First-principles data

1. Cu5Pt4Co3 (space group P3m1, no. 156): SevenNet-0 (machine-learned potential) lowest optical phonon at the zone centre (negative if imaginary) 12.33 cm⁻¹
2. TlAgNa2F6 (space group R3, no. 146): HSE06 theoretical smallest direct gap 2.973 eV
3. NiRhCo4 (space group P-6m2, no. 187): PET-OMat-S (machine-learned potential) elastic constant C44 85.89 GPa, Poisson's ratio (Hill average) 0.248, longitudinal speed of sound in a polycrystal 5.650 km/s, transverse speed of sound in a polycrystal 3.270 km/s, elastic Debye temperature 478.6 K
4. Ruddlesden-Popper Zr3Ba4S10 (space group I4/mmm, no. 139), +1.5% uniaxial strain parallel to [110]: HSE06 theoretical smallest direct gap 1.539 eV, energy relative to the unstrained cell 1.578 meV/atom, uniaxial stress, positive in tension 1.280 GPa
5. UCs2Se4 (space group I4/mmm, no. 139): HSE06 volume 38 Å³/atom
6. ordered CdS0.25Te0.75 (space group R3m, no. 160): B3LYP theoretical smallest direct gap 1.411 eV
7. hexagonal Mn5Ge3 (space group P63/mcm, no. 193), (0001)-plane biaxial strain: -1.2%: r2SCAN net moment 1.8 μB/atom; vs observed: Mn5Ge3 (P63/mcm): net moment 1.62 μB/atom (on a bulk sample)
8. ordered Mg0.875Zn0.125O (space group R-3m, no. 166): PBEsol hole mass (harmonic mean over directions) 1.518 m_e
9. PbInScBr6 (space group P312, no. 149): SevenNet-l3i5 (machine-learned potential) volume 38 Å³/atom
10. lithium superoxide (space group P42/mnm, no. 136): HSEsol theoretical band gap 0.0 eV
11. HfBaN2 (space group P4/nmm, no. 129): HLE17 (remark: doubtful) mean electron mass 0.37 m_e
12. Ta3Cr3C2N4 (space group P3m1): MS-B86bl energy of formation -0.4 eV/atom
13. GaBP2 (space group P3m1, no. 156), (11-20)-plane biaxial strain: +1.6%: GW (G₀W₀@r2SCAN) theoretical smallest direct gap 1.290 eV
14. HgGa4As4S (space group R3m), +1.2% biaxial strain in the (10-10) plane: PBEsol volume 24 Å³/atom
15. ZnIr2V (space group P4/mmm, no. 123): vdW-DF-cx volume 14 Å³/atom
16. AlZnHf2 (space group Pmmm, no. 47): LDA volume 17 Å³/atom